ThNF in R3̄m by r²SCAN+rVV10 → volume 15.8 A^3/atom
Ca₂NdMg₄Ge₄ in Imm2 by r2SCAN → formation energy from the elements -0.59 eV/atom
Y₃Ni₂In in Amm2 by PBE → volume 22.8 A^3/atom
Ra₃SbO in Pm3̄m by r²SCAN+rVV10 → density ρ 7.92 g cm⁻³, decomposition energy (negative if stable) 88 meV per atom, E_coh per atom 3.72 eV/atom, density of states at the Fermi level 0.50 per eV per atom
HfO2: monoclinic HfO2 with 2 O added, in charge state −2, structure e446fa by our DFT code (PBEsol) → energy relative to the starting structure -0.07 eV
SrZrO₃ in Pnma by r2SCAN → formation energy from the elements -3.59 eV/atom [observed: formation enthalpy = -1767.3 kJ/mol (298 K)]
SnS doped to 10^18.52 atoms/cm³ with sodium and to 10^18.4 atoms/cm³ with lead (grown at 300 °C, anion share 1) by HSE (33% exact exchange) → acceptor ionization energy 0.00140 eV
CdGa₂SeS₃ in P2 by HSE06+D3 → calculated direct band gap 3.10 eV, density ρ 4.50 g cm⁻³
anosovite-type Ta₃N₅, (110) slab by r²SCAN+rVV10 → ionization energy 5.73 eV [observed: Ta3N5 (orthorhombic, Cmcm): ionisation energy = 6.2 eV (nanostructure, UPS)]
Ca₃Ni₈Ag in Cm by r2SCAN → density ρ 6.47 g cm⁻³, decomposition energy (negative if stable) 50 meV per atom, E_coh per atom 3.94 eV/atom, density of states at the Fermi level 0.73 per eV per atom
HCC–Si–Si–OCH3 dimers at −1% strain by VASP (PBE, initial state) → O 1s XPS peak shift -0.08 eV, 2p core-level shift (CLS) of the left silicon atom 0.20 eV
NpO₃ in I4/mcm by HSE06 → calculated direct band gap 3.60 eV, density ρ 6.58 g cm⁻³
ScZnAsO in R3̄m by HSE06+D3 → volume 15.0 A^3/atom
Li₄Sc₅Po₆Te₄ in P3̄m1, element: Li by r²SCAN+rVV10 → calculated bandgap of the Li-filled structure 0.36 eV
defect chalcopyrite ZnGa2Se4 in I-4, (102) surface by band alignment in G0W0 (on r²SCAN's bands) → G0W0 ionization potential 7.17 eV, EA (G0W0) 4.22 eV
GaAs doped to 10^20.3 atoms/cm³ with beryllium and to 10^18.2 atoms/cm³ with tellurium (grown at 600 °C, anion share 0.55) by VASP (PBEsol) → log10 of the hole concentration in cm⁻³ 20.30, log10 dopant solubility [cm^-3] 20.54, dopant chemical potential relative to saturation -0.130 eV